First-principles data

SSe₃Sn₄ (space group #8) | r2SCANh | calculated band gap 1.15 eV; vs measured: SSe3Sn4 (alloy, Pnma): band gap = 0.99 eV (77 K)
Ag2AlBS4 (space group I-4), +1.5% biaxial strain in the (001) plane | LAK | calculated band gap 2.92 eV
Cl₆Rb₂Ta (space group #225) | HSE | calculated band gap 0.00 eV
GeO₂ (space group #33) | r2SCAN+rVV10 | calculated band gap 4.36 eV; vs measured: GeO2 (amorphous): optical gap = 5.6 eV (absorption edge, fused glass)
TeSe2 (space group P41212) | PBE0-1/3 | calculated band gap 2.34 eV
Ge₂MgPtSr (space group #119), +0.75% biaxial strain in the (001) plane | HSE | calculated band gap 0.00 eV
Pd3CuIn2 (space group P4/mmm) | HSE | calculated band gap 0.00 eV
Lu₂SSe₂ (space group #71) | HSE12 | calculated band gap 2.08 eV
Sr2CdAs2 (space group Cmc21) | HISS | calculated band gap 1.50 eV
N₂ScZr (space group #123), -0.5% uniaxial strain along [110] | HSE | calculated band gap 0.00 eV
BeHgCdTe3 (space group Imm2), on the lattice of BeHgZnTe3 | revPBE0 | calculated band gap 2.26 eV
AgCrNi₂ (space group #123) | HSE | calculated band gap 0.00 eV
AsCaPd (space group #187) | LDA (VWN) | calculated band gap 0.00 eV
HgPb₃Te₄ (space group #12) | HSE | calculated band gap 0.26 eV
Ag₂AuLa₂Zn (space group #8) | HSE | calculated band gap 0.00 eV
Li₂NbO₆Ta (space group #38), +0.5% biaxial strain in the (001) plane | TASK | calculated band gap 4.57 eV
AgAsF₆Rb₂ (space group #225), on the lattice of Rb2NaAsF6 | N12 | calculated band gap 2.58 eV
Ge₂SiSn (space group #156), +3% biaxial strain in the (0001) plane | HLE17 | calculated band gap 0.00 eV
Al₅Ni (space group #140) | r²SCAN | calculated band gap 0.00 eV
CdMg₂SeTe₃Zn (space group #38) | LAK | calculated band gap 1.37 eV
BaCrO₃ (space group #221), on the lattice of BaMoO3 | r2SCAN-L | calculated band gap 0.00 eV
AuLa₂Si (space group #38) | HSE | calculated band gap 0.00 eV
AsPRu (space group #31), +1% biaxial strain in the (001) plane | HSE | calculated band gap 0.99 eV; vs measured: unstrained AsPRu (phase not stated): optical gap = 0.8 eV (298 K, approximate, sintered powder, diffuse reflectance)
Cd2GeSiN4 (space group I-4) | optB88-vdW | calculated band gap 1.19 eV